Simulation summary

DFT (r2SCAN) predicts that orthorhombic ordered CuSiAs1.5P0.5 in Pmn21, orthorhombic has a formation energy of -0.07 eV per atom.

r2SCAN+rVV10 gives trigonal In3AsTe2 in P-3m1, trigonal a net magnetic moment of 0.00 μB per atom.

HSE06 with spin-orbit coupling where it matters, over all directions gives hexagonal In2Zn4O7 in P63/mmc, hexagonal a mean electron effective mass of 0.28 electron masses.

DFT (r2SCAN) predicts that hexagonal Tc3MoZr2 in P63/mmc, hexagonal has a formation energy of -0.29 eV per atom.

DFT (r2SCAN) gives Si3C4 in Pna21 a density of 2.07 g/cm³, an energy above competing phases of 1112 meV/atom and a cohesive energy of 5.50 eV/atom.

r2SCAN, from the optical spectrum gives tetragonal Ti8Si in I4/mmm, tetragonal a plasma energy of the free electrons of 2.89 eV.

HSEsol predicts that orthorhombic ordered Ge0.625Si0.375SeS in P222, orthorhombic has a calculated least direct gap of 2.56 eV, a calculated band gap with spin-orbit coupling of 2.45 eV, a density of 2.65 g/cm³ and an energy above competing phases of 34 meV/atom.

Boltzmann equation in PET-MAD, on a structure that the potential relaxed and DFT didn't predicts that tetragonal GeO2 (germanium dioxide) in P42/mnm, tetragonal (temperature: 300) has a share of the lattice thermal conductivity that is tunnelling between modes at 300 K by the Boltzmann equation in a learned potential of 0.69 %, a share of the heat-carrying phonons' scattering that is by four-phonon collisions at 300 K by the Boltzmann equation in a learned potential of 2.6 %, a free path beyond which half of the heat is carried at 300 K by the Boltzmann equation in a learned potential of 53.0 nm, a lattice thermal conductivity along a at 300 K by the Boltzmann equation in a learned potential of 37.16 W/(m K), a lattice thermal conductivity along b at 300 K by the Boltzmann equation in a learned potential of 37.16 W/(m K) and a lattice thermal conductivity along c at 300 K by the Boltzmann equation in a learned potential of 58.41 W/(m K). Experiment gives GeO2 (P42/mnm) a thermal conductivity of 52.9 W/(m K) (film, 1100 nm, along c, 300 K, time-domain thermoreflectance).

DFT (r2SCAN) gives Zn2Mn2GeO8 in C2/m a shear modulus of 60 GPa and a Young's modulus of 160 GPa.

DFT (r2SCAN) predicts that orthorhombic Y2Zr2O7 (yttrium zirconate) in Ama2, orthorhombic has a calculated band gap of 4.15 eV.

DFT (r2SCAN) gives cubic Hg3Ca3Sb4 in I-43d, cubic a formation energy of -0.61 eV per atom.

hybrid DFT (HSE06) predicts that monoclinic TaZr4N7 in C2/m, monoclinic has a calculated least direct gap of 1.09 eV, a calculated band gap with spin-orbit coupling of 0.58 eV, a density of 7.62 g/cm³ and an energy above competing phases of 35 meV/atom.